First-principles data

PET-OMAD-S (machine-learned potential) predicts that the Cu-Mg-Pd-Sn compound CuMgPdSn (F-43m) (remark: without LO-TO splitting) has a highest phonon wavenumber at q = 0 (without LO–TO splitting) of 245 cm-1. PBEsol predicts that Lu (P63/mmc) (+3% biaxial strain in the (0001) plane) (remark: without LO-TO splitting) has a highest phonon wavenumber at q = 0 (without LO–TO splitting) of 130 cm-1. PBEsol predicts that Al3 As2 P1 (I-4m2) (remark: without LO-TO splitting) has a highest phonon wavenumber at q = 0 (without LO–TO splitting) of 423 cm-1. LDA predicts that rock-salt TaC (Fm-3m) (remark: without LO-TO splitting) has a highest phonon wavenumber at q = 0 (without LO–TO splitting) of 568 cm-1. LAK predicts that half-Heusler LuPdSb (F-43m) (remark: without LO-TO splitting) has a highest phonon wavenumber at q = 0 (without LO–TO splitting) of 149 cm-1. EAM (force field) predicts that Ta2CuAl (P4/mmm) (remark: doubtful: it relaxed to a cell whose proportions differ from the given one's by over 8%; without LO-TO splitting) has a highest phonon wavenumber at q = 0 (without LO–TO splitting) of 249 cm-1. PBE+D3(BJ) gives cuprite Cu2O (+1.5% strain along [001], no Poisson relaxation) (remark: without LO-TO splitting) a highest phonon wavenumber at q = 0 (without LO–TO splitting) of 629 cm-1. When unstrained Cu2O (cuprite, Pn-3m) is measured, the highest zone-centre phonon is 605 cm⁻¹ (single crystal, infrared reflectance with Kramers-Kronig transformation). PBEsol predicts that C1 N3 Ti4 (P4/mmm) (remark: without LO-TO splitting) has a highest phonon wavenumber at q = 0 (without LO–TO splitting) of 635 cm-1. MACE-MPA-0 (machine-learned potential) gives rock-salt TiC (Fm-3m) (at 3 GPa) (remark: without LO-TO splitting) a highest phonon wavenumber at q = 0 (without LO–TO splitting) of 473 cm-1. PBEsol gives HfNbN (P4/nmm) (remark: without LO-TO splitting) a highest phonon wavenumber at q = 0 (without LO–TO splitting) of 549 cm-1. PBEsol gives nickeline (NiAs) (at 8 GPa) (remark: without LO-TO splitting) a highest phonon wavenumber at q = 0 (without LO–TO splitting) of 326 cm-1. LDA predicts that AlB2-type YB2 (uniaxially strained by +2% along [11-20]) (remark: without LO-TO splitting) has a highest phonon wavenumber at q = 0 (without LO–TO splitting) of 646 cm-1. PET-OMAD-S (machine-learned potential) predicts that hexagonal La2O3 (remark: doubtful: it relaxed to a cell whose proportions differ from the given one's by over 8%; without LO-TO splitting) has a highest phonon wavenumber at q = 0 (without LO–TO splitting) of 355 cm-1. In experiments on it, the highest zone-centre phonon is 408 cm⁻¹ (single crystal, Raman spectroscopy). PET-MAD-S 1.6 (machine-learned potential) gives AuIn2 (Fm-3m) (+3% biaxial strain in the (111) plane, other dimensions held) (remark: without LO-TO splitting) a highest phonon wavenumber at q = 0 (without LO–TO splitting) of 102 cm-1. PET-OMAD-S (machine-learned potential) predicts that half-Heusler TiNiGe (F-43m) (remark: without LO-TO splitting) has a highest phonon wavenumber at q = 0 (without LO–TO splitting) of 286 cm-1. PBEsol gives Al4NAs3 (I-42m) (remark: without LO-TO splitting) a highest phonon wavenumber at q = 0 (without LO–TO splitting) of 573 cm-1.